Computed values

Crystal & Space group & System & Method & Remark & Result & observed \\
\hline
In$_2$B$_{25}$P$_{27}$ & R3m, no. 160 & far pair & DD-PBE0 & - & theoretical widest gap in the density of states around E$_F$ 1.493 eV; theoretical ε(lowest unoccupied) − ε(highest occupied) 1.493 eV & - \\
Hf$_4$TaSSe$_9$ & P1, no. 1 & neutral vacancy on the Se sublattice (site 8 of 9), 30-atom cell & HSE06+D3(BJ) & - & density of states within about 0.4 eV of the Fermi energy 0.069 states/eV per atom & - \\
Ta$_2$RuPt & I4/mmm, no. 139 & Fe atom occupying a Ru lattice site, 1 in 8 & HSE06 hybrid DFT & - & substitution energy 2.12 eV & - \\
Ca$_2$Mg$_3$Ir(10-10) surface & P6$_3$/mmc, no. 194 & 10.2 Å film & DFT (PBEsol) & - & work function 2.98 eV & - \\
SrMg$_9$Ag$_2$ & P6/mmm, no. 191 & Cu atom occupying an Ag lattice site, 1 in 12 & r2SCAN meta-GGA & - & substitution energy 0.32 eV & - \\
KCu$_2$BiCl$_6$ & P-1, no. 2 & - & r2SCAN meta-GGA & - & a-axis lattice constant 6.907 Å; unit cell dimension b 6.907 Å; c-axis length 8.034 Å & - \\
Sn$_7$Ge$_4$Si & P3m1, no. 156 & neutral vacancy on the Ge sublattice (site 2 of 4), 36-atom cell, from the pure elements & optB86b-vdW & doubtful: it includes the strain energy of another functional's geometry & energy of formation 1.32 eV & - \\
Sr5Pb3F & Fmmm & neutral Sr vacancy (4-fold site), 36-atom cell & HSE06 hybrid DFT & - & density of states within about 0.4 eV of the Fermi energy 0.477 states/eV per atom & - \\
CaPb2 & Pnma & - & HSE06 hybrid DFT & - & volume 31.3 Å3/atom & - \\
Ge$_2$Te$_2$S & Cmc2$_1$, no. 36 & - & MACE-MPA-0 (machine-learned potential) & - & volume 26.5 Å3/atom & - \\
ordered InAs$_{0.5}$Sb$_{0.5}$ & Pmc2$_1$, no. 26 & - & r2SCAN+SOC & doubtful: it includes the strain energy of another functional's geometry & ΔE$_f$ -0.30 eV per atom & - \\
IrRhZnSn(110) surface & F-43m, no. 216 & 4.4 Å film & r2SCAN+SOC & doubtful & density of states within about 0.2 eV of the Fermi energy 0.657 states/eV per atom & - \\
W4O6I5Br3 & P1 & - & HSE06 hybrid DFT & - & theoretical bandgap energy 0.00 eV & - \\
HfCuSi2 & P4/nmm & (100) surface, 9.1 Å film & r2SCAN+SOC & - & theoretical bandgap energy 0.00 eV & - \\
Sc$_4$SbTe$_4$ & C2/m, no. 12 & neutral vacancy on the Te sublattice (4-fold site), 27-atom cell & r2SCAN meta-GGA & - & density of states within about 0.4 eV of the Fermi energy 0.507 states/eV per atom & - \\
Ag$_4$SiGeS$_6$ & Cm, no. 8 & - & PET-OMAD-S (machine-learned potential) & - & ΔE$_f$ -0.31 eV per atom & - \\
Si5C & P-3m1 & - & revTPSS & - & density of states within about 0.4 eV of the Fermi energy 0.121 states/eV per atom & - \\
HfZrS$_2$Se$_2$ & - & Bi atom occupying a Zr lattice site in a sheet, 16.7% Bi & DFT (PBEsol) & - & work function 6.13 eV & - \\
K2NiF4-type Ca$_2$SiO$_4$ & - & Ag atom occupying a Ca lattice site, 1 in 10 & DFT (PBEsol) & - & theoretical widest gap in the density of states around E$_F$ 3.944 eV; theoretical ε(lowest unoccupied) − ε(highest occupied) 0.000 eV & - \\
HfSnPtS6 & Cm & - & r2SCAN+D3(BJ) & - & mean nearest-neighbour (NN) distance of tin for a coordination number of 6 2.554 Å; mean nearest-neighbour (NN) distance of hafnium for a coordination number of 6 2.543 Å & - \\
PtSe2 & R-3m & sheet, 1 layer & r2SCAN+D3(BJ) & - & theoretical bandgap energy 1.57 eV & PtSe2 (1T bilayer, P-3m1): band gap = 0.62 eV (few layers, film, 2 layers, scanning tunneling spectroscopy) \\
Lu4S5O3 & Cm & - & DFT (PBEsol) & doubtful & CBM effective mass 1.45 m0 & - \\
TiVGe & P4/nmm & Si substituting for Ge, 1 in 8 & DFT (PBEsol) & - & density of states within about 0.4 eV of the Fermi energy 0.593 states/eV per atom & - \\
Au4Zn3In & P4/mmm & neutral Zn-on-Au antisite, 32-atom cell & r2SCAN meta-GGA & - & density of states within about 0.4 eV of the Fermi energy 0.231 states/eV per atom & - \\